DFT results

At the r2SCAN+rVV10 level, orthorhombic Pt1 S2 in Pbca, #61 shows a net magnetic moment of 0.0 μB per atom.
According to r2SCAN, orthorhombic B1 Fe3 Mn1 in Cmcm, #63 has a largest atomic moment of 3.14 μB, a magnetisation of 2.26 T, a size of the spin polarisation at Fermi level of 41 % and a lead of parallel spins over the best other order of 36 meV per magnetic atom.
At the PBE level, hexagonal Si5 Sr3 in P$\bar{6}$2m, #189 shows a volume of 25 Å³ per atom.
According to HSE06, Li2NiPtO4 in P2/m has a largest atomic moment of 1.70 μB, a magnetisation of 0.00 T and a lead of parallel spins over the best other order of -2 meV per magnetic atom.
At the PBE level, rhombohedral Ga3 Li8 in R$\bar{3}$m, #166 shows a net magnetic moment of 0.0 μB per atom.
According to HSE06, triclinic O15 V7 in P1, #1 has a computed least direct gap of 2.38 eV and a density of 3.12 g/cm³.
At the r2SCAN level, tetragonal Cu1 Hg3 La4 in P4/mmm, #123 shows a volume of 28 Å³ per atom.
According to PBE, orthorhombic Ge3 Pd4 Ti2 in Amm2, #38 has a formation energy of -0.6 eV per atom.
At the r2SCAN level, cubic P4 Ti3 in I$\bar{4}$3d, #220 shows a volume of 15 Å³ per atom.
At the r2SCAN level, trigonal As1 Li2 Lu1 S1 in P3m1, #156 shows a net magnetic moment of 0.0 μB per atom.
At the r2SCAN level, triclinic Bi1 Ca1 Na3 O5 in P$\bar{1}$, #2 (remark: the crystal is unstable) shows an energy to give off O2 of 2.42 eV per molecule.
At the HSE06 with spin-orbit coupling level, monoclinic ordered CsBa$_{0.5}$Sr$_{0.5}$I$_{3}$ in C2/m, #12 shows an excess of the least direct gap over the band gap by HSE06 with spin-orbit coupling of 0.23 eV and a narrowing of HSE06's band gap by spin-orbit coupling of 0.30 eV.
At the PBE level, rhombohedral As3 Li1 Zn4 in R$\bar{3}$m, #166 shows a computed least direct gap of 0.11 eV.
At the r2SCAN level, rhombohedral Co1 Li2 Si3 in R$\bar{3}$m, #166 shows a formation energy of -0.2 eV per atom.
At the r2SCAN+rVV10 level, Cu2HgI4 in P-42m shows a volume of 32 Å³ per atom. In the lab, it shows a volume of 32.40 Å³/atom (diffraction).
According to HSE06, Rb2HgF4 in P4/mmm has a computed least direct gap of 4.38 eV, a density of 5.64 g/cm³ and an energy above competing phases of 42 meV/atom.